Simulation summary

| Compound | Symmetry | System | Method | Remark | Result | measured |
|---|---|---|---|---|---|---|
| HgSO4 | No. 216 | at 2 GPa | TPSS | - | calculated band gap 2.0 eV | HgSO4 (Pmn21) at ambient pressure: band gap 4.13 eV (298 K, UV-Vis-NIR transmittance) |
| VAs | No. 194 | - | PBE | - | mean density of states in a window of roughly ±0.2 eV centred on EF 0.729 states/eV per atom; intraband plasma frequency ωp (isotropic average) 2.658 eV; in-plane Drude plasma frequency 2.583 eV; ħω_p,c 2.802 eV; direction-averaged resistivity scaling figure of merit (ρ0λ) 17.03 10⁻¹⁶ Ω m²; (ρλ)_ab 16.92 10⁻¹⁶ Ω m² | - |
| Co5Pd | No. 38 | - | PET-OMat-S (machine-learned potential) | - | polycrystalline shear modulus in the Voigt-Reuss-Hill approximation 83.97 GPa; E_Hill 216.9 GPa; ν (Hill average) 0.292; vL (polycrystal) 5.482 km s⁻¹; vt (polycrystal) 2.972 km s⁻¹; Debye temperature from elastic constants 435.2 K | - |
| Hf2VMoSi4 | Pmmm | - | PBEsol | - | mean density of states in a window of roughly ±0.2 eV centred on EF 0.817 states/eV per atom | - |
| 1T-HfSe2 | P-3m1 | -3% biaxial strain in the (0001) plane | HSE03 | doubtful: the step to a band edge, which was taken from another method's bands, may not hold here | calculated band gap 0.2 eV | unstrained HfSe2 (1T octahedral layered, P-3m1): band gap 1.13 eV |
| AuAg2Bi2 | Cmce | -2.4% biaxial strain in the (100) plane | PET-OMAD-S (machine-learned potential) | - | volume 22 A^3/atom | - |
| Nb6CN2 | No. 149 | - | PET-MAD-S 1.6 (machine-learned potential) | - | lowest zone-center optical phonon frequency (negative if imaginary) 108.7 cm⁻¹ | - |
| FeCoMn2 | No. 216 | (111) plane strained biaxially by +2% | MACE-MPA-0 (machine-learned potential) | - | energy relative to the unstrained structure 7.749 meV per atom; average of the two in-plane principal stresses (tension taken as positive) 5.311 GPa | - |
| zincochromite (ZnCr2O4) | - | - | PBEsol | not the ground state | cell length a 8.301 Å; D_calc 5.419 g cm⁻³; mean NN distance 1.972 Å; minimum first-shell coordination distance d_min of Zn 1.969 Å; longest Zn bond length in the first coordination shell 1.969 Å | a = 8.327 Å (spinel, X-ray diffraction), density 5.29 g/cm³ (298 K) |
| HfZrO4 | No. 115 | (001) plane strained biaxially by +0.5% | SevenNet-0 (machine-learned potential) | without LO-TO splitting | highest-frequency Γ mode without LO–TO splitting 620 cm⁻¹ | - |
| Ni3Al4 | No. 12 | +2.25% [001]/[010] shear strain | PBEsol | - | mean density of states in a window of roughly ±0.2 eV centred on EF 0.493 states/eV per atom; energy relative to the unstrained structure 1.035 meV per atom; τ 1.042 GPa | - |
| Na5AgF6 | No. 10 | +0.8% [100] uniaxial strain | PBE | doubtful | harmonic mean of the directional hole effective masses 9.323 m_0 | - |
| WMoSSe3 | P3m1 | +3% shear strain between [1-100] and [11-20] | GW (G0W0@LDA) | doubtful | calculated band gap 0.7 eV | - |
| HfZrCl8 | P2 | +1.5% biaxial strain in the (001) plane | HSE06@PBE | - | calculated direct band gap 5.275 eV | - |
| Mo6NiS8 | R-3 | - | PBEsol | - | total magnetic moment per atom 0.0 μB per atom | - |
| Fe3Ni | No. 221 | lattice fixed to that of Fe3Pd | PBE | - | total magnetic moment per atom 2.2 μB per atom | - |
| K2Mn5Sn3 | No. 139 | - | PBE | - | volume 24 A^3/atom | - |
| TaMoRu3Co3 | P4mm | - | LDA | doubtful: it includes the strain energy of another functional's geometry | formation energy -0.1 eV per atom | - |
| 3R-NbSe2 | No. 160 | - | AM05 | - | calculated band gap 0.0 eV | NbSe2 (trigonal prismatic polymorph): band gap 0 eV (a metal, no gap) |
| Mg3S2Se | No. 8 | - | r2SCAN | - | electron effective mass m* 0.26 m_0 | - |
| LiHP2O6 | No. 155 | - | MACE-MPA-0 (machine-learned potential) | - | volume 7 A^3/atom | - |
| AlBP2 | No. 156 | - | PBEsol | doubtful | static dielectric constant 11 | - |
| BaNi4Sb6 | No. 15 | - | PBE | - | cell length a 9.182 Å; lattice parameter b 8.655 Å; c-axis lattice parameter 12.45 Å; interaxial angle β in the conventional cell 92.10 degrees | - |
| epsilon-FeSi | - | (111) plane strained biaxially by -1% | PBEsol | doubtful: the gap is so narrow that the bands may be crossed or inverted | calculated direct band gap 0.131 eV | unstrained FeSi (cubic FeSi (B20), P213): smallest direct gap 0.07 eV (single crystal, 7 K, spectroscopic ellipsometry) |